{"formula": "pyrochlore Ir2La2O7", "xc": "DFT-HSE06", "sizes of the largest moments within atomic spheres (Ir) [μB]": 0.53, "sizes of the largest moments within atomic spheres (O) [μB]": 0.10}
{"formula": "WLuCa2O6", "sg": "#12", "xc": "DFT-HSE06", "sizes of the largest moments within atomic spheres (W) [μB]": 0.42}
{"formula": "Co2Ag3Cl8", "sg": "#12", "xc": "DFT-HSE06", "sizes of the largest moments within atomic spheres (Co) [μB]": 2.57, "sizes of the largest moments within atomic spheres (Ag) [μB]": 0.18}
{"formula": "CoF2", "sg": "#60", "xc": "DFT-HSE06", "sizes of the largest moments within atomic spheres (Co) [μB]": 2.65, "observed": "CoF2 (P42/mnm): ordered moment 2.57 μB (for Co, at a low temperature)"}
{"formula": "NiCsH3", "sg": "#194", "xc": "DFT-HSE06", "sizes of the largest moments within atomic spheres (Ni) [μB]": 1.11}
{"formula": "NbVW2S8", "sg": "Pmm2", "xc": "DFT-HSE06", "sizes of the largest moments within atomic spheres (V) [μB]": 0.91, "sizes of the largest moments within atomic spheres (W) [μB]": 0.23, "sizes of the largest moments within atomic spheres (Nb) [μB]": 0.23}
{"formula": "Ca3NbO6", "sg": "P21/c", "xc": "DFT-HSE06", "sizes of the largest moments within atomic spheres (O) [μB]": 0.27}
{"formula": "Cu10MgO26P6", "sg": "#2", "xc": "DFT-HSE06", "sizes of the largest moments within atomic spheres (Cu) [μB]": 0.77}
{"formula": "V3MgRb2F12", "sg": "#12", "xc": "DFT-HSE06", "sizes of the largest moments within atomic spheres (V) [μB]": 1.89}
{"formula": "CsWBr6", "sg": "C2/c", "xc": "DFT-HSE06", "sizes of the largest moments within atomic spheres (W) [μB]": 0.68}
{"formula": "PtAuS2O8", "sg": "#12", "xc": "DFT-HSE06", "sizes of the largest moments within atomic spheres (Pt) [μB]": 0.57}
{"formula": "NiTl2Li2F6", "sg": "#166", "xc": "DFT-HSE06", "sizes of the largest moments within atomic spheres (Ni) [μB]": 1.77}
{"formula": "SnMnK2F6", "sg": "#148", "xc": "DFT-HSE06", "sizes of the largest moments within atomic spheres (Mn) [μB]": 4.27}
{"formula": "MoSn2O6", "sg": "#150", "xc": "DFT-HSE06", "sizes of the largest moments within atomic spheres (Mo) [μB]": 1.10}
{"formula": "TiFeLu2O6", "sg": "#2", "xc": "DFT-HSE06", "sizes of the largest moments within atomic spheres (Fe) [μB]": 3.44}
{"formula": "CrPbKCl6", "sg": "#149", "xc": "DFT-HSE06", "sizes of the largest moments within atomic spheres (Cr) [μB]": 2.77}
{"formula": "Tutton salt Cs2Mn(SO4)2·6H2O", "xc": "DFT-HSE06", "sizes of the largest moments within atomic spheres (Mn) [μB]": 4.30}
{"formula": "kröhnkite (Na2Cu(SO4)2·2H2O)", "xc": "DFT-HSE06", "sizes of the largest moments within atomic spheres (Cu) [μB]": 0.80}
{"formula": "Fe2YBaO5", "sg": "#123", "xc": "DFT-HSE06", "sizes of the largest moments within atomic spheres (Fe) [μB]": 3.74}
{"formula": "CrGaAg2O4", "sg": "#164", "xc": "DFT-HSE06", "sizes of the largest moments within atomic spheres (Cr) [μB]": 2.47}
{"formula": "Mg6CoO8", "sg": "Fm-3m", "xc": "DFT-HSE06", "sizes of the largest moments within atomic spheres (Co) [μB]": 1.06}
{"formula": "V3Ba2F10", "sg": "#12", "xc": "DFT-HSE06", "sizes of the largest moments within atomic spheres (V) [μB]": 2.26}
{"formula": "Rh2TiP12", "sg": "#15", "xc": "DFT-HSE06", "sizes of the largest moments within atomic spheres (Ti) [μB]": 0.52}
{"formula": "Y6SnSe4", "sg": "Cmcm", "xc": "DFT-HSE06", "sizes of the largest moments within atomic spheres (Y) [μB]": 0.10}